| formula | space group | system | theory | remark | result | observed |
|---|---|---|---|---|---|---|
| tetragonal WSi2(001) surface | - | 7.8 Å thick | revPBE | - | average DOS within approximately ±0.2 eV of the Fermi level 0.586 states/eV per atom | - |
| ThNi2B2C | I4/mmm | Cu incorporated on the Ni sublattice, substitution level 1/10 | r2SCAN meta-GGA | - | ΔE_sub 0.73 eV | - |
| α-cristobalite SiO2 | P41212 | (001) surface, 5.2 Å film | HSE06@PBE | - | theoretical E_g^dir 5.170 eV | bulk SiO2 (P42/mnm): optical gap = 8.75 eV (single crystal, 290 K, optical absorption threshold) |
| In2AlPAs2(11-20) surface | P3m1 | 8.4 Å thick | HSEsol | - | theoretical E_g^dir 1.857 eV | - |
| CeMg2Si2-type BaPd2As2 | - | - | rVV10 | - | average DOS within approximately ±0.4 eV of the Fermi level 0.566 states/eV per atom | - |
| SrCl2 | - | (010) thin film, approximately 13 Å thick, with Br on the outermost Cl sites | DFT (PBE) | - | E_vac − E_VBM 7.28 eV | - |
| W3Se5S | - | freestanding sheet | DFT (PBEsol) | doubtful | E_vac − E_VBM 5.12 eV | - |
| TiBrCl(100) surface | P4/nmm | 9.2 Å thick | DFT (PBE) | doubtful: the reference from which the result counts may be unsound | γ_surf 0.09 J/m² | - |
| Ti2ReB2 | P4/mbm | Pb incorporated on the Re sublattice, substitution level 1/6 | DFT (PBEsol) | - | average DOS within approximately ±0.4 eV of the Fermi level 0.304 states/eV per atom | - |
| alpha′-CoFe | - | - | DFT (PBE) | doubtful | average DOS within approximately ±0.4 eV of the Fermi level 0.789 states/eV per atom; spin polarization ratio near the Fermi energy -59.58 % | - |
| LaYNb2O8 | C2 | neutral O vacancy (site 1 of 4), 24-atom supercell, elemental reference states | DFT (PBE) | doubtful: it includes the strain energy of another functional's geometry | ΔE_f 5.39 eV | - |
| Fe6Co5Ni | Cmmm | - | r2SCAN+rVV10 | doubtful: it includes the strain energy of another functional's geometry | E_f -0.18 eV atom⁻¹ | - |
| PtPdNi2Si2 | P3m1 | - | MACE-MPA-0 (machine-learned potential) | - | lowest zone-centre optic mode frequency (negative when imaginary) 97.74 1/cm | - |
| MgCd2Zn3Se6 | P31m | - | DFT (PBE) | doubtful: the cell isn't fully relaxed | cell volume per atom 26.5 A^3/atom | - |
| NiAl3 | R-3m | (11-20) surface, 4.2 Å film | DFT (PBEsol) | - | mean nearest-neighbour (NN) spacing 2.510 Å; geometric slab thickness excluding atomic radii 2.887 Å; closest atom–atom distance 2.378 Å | - |
| NbMoCr2N2(110) surface | P4mm | 6.4 Å thick | DFT (PBE) | doubtful | average DOS within approximately ±0.2 eV of the Fermi level 0.791 states/eV per atom | - |
| dhcp Al | - | substitutional B atom (site 2 of 2), substitution level 1/36 | DFT (PBE) | - | ΔE_sub 2.03 eV | - |
| Ru2GeSi | P21 | (100) surface, 14.4 Å film | r2SCAN meta-GGA | - | γ_surf 1.94 J/m² | - |
| TaWN2(11-20) surface | P-6m2 | 5.8 Å thick | DFT (PBEsol) | - | mean nearest-neighbour (NN) spacing 2.080 Å; geometric slab thickness excluding atomic radii 4.194 Å; closest atom–atom distance 2.023 Å | - |
| Bi2Te3 | R-3m | freestanding sheet, 2 ML | PBE+D3(BJ) | - | cleavage energy 0.47 J/m² | - |
| Ti2CN | P4/mmm | (110) surface, 4.2 Å film | DFT (PBE) | - | work function 3.17 eV | - |
| LaY4N5(11-20) surface | R-3m | 3.5 Å thick | HSE06+D3(BJ)-ATM | - | E_vac − E_VBM 2.96 eV | - |
| Al3AsSb2(010) surface | Imm2 | 12.7 Å thick | PBE0@PBE | - | theoretical E_g^dir 2.259 eV | - |
| MoSi3C4 | Cm | Ga incorporated on the Si sublattice (site 5 of 6), substitution level 1/12 | r2SCAN meta-GGA | doubtful: the cell isn't fully relaxed | ΔE_sub 1.27 eV | - |